At the PBE level, Heusler TaRu2Al in Fm-3m shows an incompressibility of 241 GPa. At the PET-OMAD-S (machine-learned potential) level, Ga$_2$LiRu in Fm-3m, cubic shows an incompressibility of 118 GPa. According to SCAN, zinc-blende InAs in F-43m has an incompressibility of 58 GPa. Experiment gives it a bulk modulus of 57.9 GPa (from measured elastic constants). According to SevenNet-0 (machine-learned potential), NbW$_2$Si$_6$ in Fmmm, orthorhombic has an incompressibility of 204 GPa. According to MACE-MPA-0 (machine-learned potential), In$_2$PN in P-4m2, tetragonal has an incompressibility of 77 GPa. According to PET-MAD-S 1.6+D3(BJ) (machine-learned potential), AlBNAs in P-6m2 has an incompressibility of 78 GPa. According to PBE, Mg3SSe2 in I-4m2 has an incompressibility of 49 GPa. At the PBEsol level, MgCdZnO3 in P-3m1 (P-3m1 order with 33% unlike pairs) shows an incompressibility of 161 GPa. At the PBEsol level, AlGa$_3$In$_2$P$_6$ in P3m1, trigonal (on the lattice of In2Ga3AlAs6) shows an incompressibility of 44 GPa. At the SevenNet-0 (machine-learned potential) level, Mg4GeSiO8 in I-4 shows an incompressibility of 94 GPa. According to LDA, WC-type TaC in P-6m2 has an incompressibility of 324 GPa. Measurements on TaC (Fm-3m) find a bulk modulus of 330 GPa. According to PBEsol, MgO in Fm-3m has an incompressibility of 161 GPa. Experiment gives it a bulk modulus of 162 GPa (300 K). At the SevenNet-l3i5 (machine-learned potential) level, GaInFeO$_4$ in R3m, rhombohedral (remark: not the ground state) shows an incompressibility of 133 GPa. According to SevenNet-0 (machine-learned potential), InScO$_3$ in R32, rhombohedral has an incompressibility of 159 GPa. According to r2SCAN, YAlO$_3$ (yttrium orthoaluminate) in R32, rhombohedral has an incompressibility of 188 GPa. Experiment gives YAlO3 (Pnma) a bulk modulus of 192 GPa. According to PET-OMat-S (machine-learned potential), tetragonal Co2DyGeSn in I4mm, No. 107 has an incompressibility of 108 GPa.